| Formula | Symmetry | Case | lab value | Functional | Remark | Result |
|---|---|---|---|---|---|---|
| YCrSnO5 | P-1 | - | - | PBE+U | - | energy of formation -2.47 eV/atom |
| CsCl-type PdAl | - | biaxially strained by +1% in the (110) plane, cell otherwise fixed | - | MEAM (force field) | - | lowest optical phonon at the zone centre (negative if imaginary) 241.1 cm⁻¹ |
| TaRe | P4/nmm, #129 | - | - | PET-OMAD-S (machine-learned potential) | - | energy of formation -0.15 eV/atom |
| Mg5Zn2O7 | I4/mmm, #139 | - | - | SevenNet-l3i5 (machine-learned potential) | - | elastic constant C44 101.3 GPa |
| BaB6 | Pm-3m, #221 | - | volume = 11.11 Å³/atom (diffraction) | PBE | - | volume 11.2 Å³/atom |
| Cd4Mn7CoO16 | P-4m2 | - | - | PBE+U | - | lattice constant a 6.432 Å; lattice constant c 8.282 Å |
| WMoTe4 | - | two-dimensional (2D) nanosheet | - | r²SCAN | - | lowest optical phonon at the zone centre (negative if imaginary) 74.22 cm⁻¹ |
| Ta2NbC3 | Immm, #71 | +1.8% [100]/[010] shear strain | - | PBE | - | calculated band gap 0.00 eV |
| WMoSe3Te | P3m1, #156 | ε_[1-100] = -2.25%, uniaxial | - | LDA | - | calculated band gap 0.65 eV |
| BeZn2S2Se | P3m1, #156 | - | - | PET-OMat-S+D3(BJ) (machine-learned potential) | - | volume 18.6 Å³/atom |
| Ba2ZrTiO6 | P4/mmm, #123 | ε_[001] = -1%, uniaxial | - | PBEsol | - | energy relative to the unstrained cell 1.309 meV/atom; uniaxial stress, positive in tension -2.888 GPa |
| PbHfO2S | Pmm2, #25 | pressurized to 4 GPa | - | PBEsol | - | lattice constant a 4.058 Å; lattice constant b 5.022 Å; lattice constant c 4.058 Å; density 9.031 g/cm³; mean distance to the nearest neighbour 2.293 Å; shortest distance from O to its first shell of neighbours 2.028 Å |
| TiBiSc2O6 | R32, #155 | - | - | PBE | - | net moment 0.08 μB/atom |
| Mg4Ge2SnSiN8 | P1, #1 | - | - | SevenNet-0+D3(BJ) (machine-learned potential) | - | energy of formation -0.81 eV/atom |
| MnCoPd3Pt3 | Pmm2, #25 | - | - | PW91 | - | density of states within about 0.2 eV of the Fermi level 1.118 states/eV per atom; spin polarisation near the Fermi level -31.94 %; largest spin moment on one atom 3.901 μB |
| wilkmanite (Ni3Se4) | - | biaxially strained by +3% in the (010) plane | - | PBE | - | longest distance from Ni to its first shell of neighbours 2.750 Å; strain normal to the (010) plane -2.573 % |
| cubic BaTiO3 | - | - | - | PBE | - | highest zone-centre vibration of the computed cell 706.5 cm⁻¹ |
| Fe2Pt3PdNi2 | Pmm2, #25 | - | - | SCAN | - | net moment 1.26 μB/atom |
| AuIn2Sb2 | C2/c, #15 | - | - | PBEsol | - | density of states within about 0.2 eV of the Fermi level 0.382 states/eV per atom |
| SrAl2TiO6 | Imm2 | -3% biaxial strain in the (010) plane | - | HSE06 | - | calculated band gap 3.80 eV |
| Mo3NbS8 | P-6m2, #187 | - | - | GFN1-xTB (tight binding) | doubtful: it relaxed to a cell whose proportions differ from the given one's by over 8% | volume 17.4 Å³/atom |
| MnCr2O4 | I4_1md, #109 | biaxially strained by +1.5% in the (100) plane | unstrained MnCr2O4 (Fd-3m): band gap = 2.5 eV (single crystal, 10 K, optical conductivity onset from reflectivity) | WC | - | calculated band gap 1.17 eV |
| Pb2TiSnO6 | Pmm2, #25 | biaxially strained by -1% in the (100) plane | - | MACE-MPA-0 (machine-learned potential) | - | volume 13.6 Å³/atom |
| CaZnPI | R3m, #160 | - | - | PBE | without LO-TO splitting | top optical phonon 286 cm-1 |
| ZrSiC2 | P3m1 | - | - | SevenNet-0 (machine-learned potential) | doubtful: the cell is unstable against strain in DFT | elastic constant C44 36.30 GPa; Poisson's ratio (Hill average) 0.362; longitudinal speed of sound in a polycrystal 7.906 km/s; transverse speed of sound in a polycrystal 3.678 km/s; elastic Debye temperature 519.9 K |
| InS | P6_3/mmc, #194 | - | InS (Pnnm): volume = 23.29 Å³/atom (diffraction) | PBE+D3(BJ) | - | volume 26.4 Å³/atom |
| CoCd2TeO6 | Fm-3m, #225 | fixed CoPb2TeO6 cell | - | PBE | - | mean distance from the Cd site to its 12 nearest neighbours 2.862 Å |
| GeSi4 | R3m, #160 | biaxially strained by +1.5% in the (0001) plane, cell otherwise fixed | - | GFN1-xTB (tight binding) | - | hole mass (harmonic mean over directions) 0.291 m_e; energy relative to the unstrained cell 5.987 meV/atom; mean in-plane stress, positive in tension 2.708 GPa |
| InGaAlP3 | P3m1 | +2% biaxial strain in the (0001) plane, other dimensions held | - | PBEsol | - | energy relative to the unstrained cell 9.856 meV/atom; mean in-plane stress, positive in tension 3.449 GPa |
| cubic RbPbI3 | Pm-3m | - | - | HSEsol | - | calculated band gap 1.91 eV |
| ZrCoH2 | Cmmm, #65 | - | - | PBEsol | - | energy of formation -0.40 eV/atom |
| ZrBr2 | - | two-dimensional (2D) nanosheet | - | r²SCAN | - | lattice constant a 3.491 Å; lattice constant b 6.484 Å; mean distance to the nearest neighbour 2.763 Å; height between the outermost atoms 4.097 Å |